Computed values

crystal & space group & system & theory & remark & result & observed \\
\hline
In5N3As2 & R-3m & - & r2SCAN meta-GGA & - & ΔH_f 0.19 eV atom⁻¹ & - \\
cadmium cyanamide & #166 & +0.75% [112̄0] uniaxial strain & HISS & - & calculated lowest direct bandgap 4.310 eV & - \\
niobium ruthenium germanide NbRuGe & #187 & - & DFT (PBEsol) & - & elastic modulus C13 100.2 GPa; elastic modulus C33 392.4 GPa; elastic modulus C44 69.86 GPa; direction-averaged Drude plasma frequency 5.522 eV; ab-plane unscreened plasma frequency 4.797 eV; free-carrier plasma energy in the c direction 6.742 eV & - \\
tetragonal PdO & P42/mmc & +1% uniaxial strain along [001] & r2SCAN0 & - & V/N 12.3 Å3/atom & unstrained PdO (P42/mmc): volume 12.23 Å³/atom (diffraction) \\
niggliite (SnPt) & - & ε_biax = -0.8% in the (112̄0) plane & DFT (PBEsol) & without LO-TO splitting & highest phonon wavenumber at q = 0 (without LO–TO splitting) 199 cm-1 & - \\
Zn₆S₅O & #6 & - & HSE06 hybrid DFT & - & calculated lowest direct bandgap 2.146 eV & - \\
hafnium molybdenum nitride Hf₂MoN₃ & #71 & - & r2SCAN-L & - & calculated band-gap energy 0.00 eV & - \\
palladium nickel oxide PdNiO₂ & #166 & ε_biax = -1% in the (0001) plane & DFT (PBEsol) & - & V/N 10.3 Å3/atom & - \\